First-principles data

Calculations on CdPd$_2$Ag (Fm$\bar{3}$m, no. 225) with DFT-PBEsol yield a volume per atom of 16.0 Å^3/atom.

With DFT-r2SCAN, we obtain for GaB4N3P2 (R3m) a volume per atom of 9.3 Å^3/atom.

Calculations on EuSn$_2$Si$_2$ (P4$_2$mc, no. 105) with PBE+U yield a volume per atom of 27.8 Å^3/atom.

Calculations on Sc$_2$Ni$_2$S$_7$ (Fd$\bar{3}$m, no. 227) with DFT-r2SCAN yield a volume per atom of 17.5 Å^3/atom.

Experiment gives C10H4F2O2S (Pnma) at ambient pressure a volume of 11.22 Å³/atom (120 K, diffraction). Calculations on C$_{10}$H$_4$F$_2$O$_2$S (Pnma, no. 62) (under an applied pressure of 6 GPa) with r2SCAN+D3(BJ) yield a volume per atom of 9.0 Å^3/atom.

Calculations on cadmium diarsenide (I4$_1$22, no. 98) ((110) plane strained biaxially by +1%) with DFT (LDA) yield a volume per atom of 24.0 Å^3/atom.

Calculations on TiCoNiAl (P42/mmc) with EAM (force field) yield a volume per atom of 13.9 Å^3/atom.

With MACE-MPA-0 (machine-learned potential), we obtain for GeSeS (P2/m, no. 10) a volume per atom of 24.0 Å^3/atom.